Calculated properties

| formula | symmetry | system | method | ionization energy [eV] | lab value |
|---|---|---|---|---|---|
| rutile TiO2 | P42/mnm | (100) surface, 4.6 Å film | r2SCAN+rVV10 | 8.34 | TiO2 (P42/mnm): ionisation energy 8.2 eV ((110) face) |
| (112̄0) CuPt-type In₀.₅Ga₀.₅P surface | - | 6.0 Å film | DFT (PBEsol) | 5.30 | - |
| (112̄0) wurtzite carborundum surface | - | 6.2 Å film, hydrogen-capped | BLYP+D3 | 5.15 | - |
| Na3AlGeSe | Ima2 | (010) surface, 13.8 Å film | DFT (PBEsol) | 2.65 | - |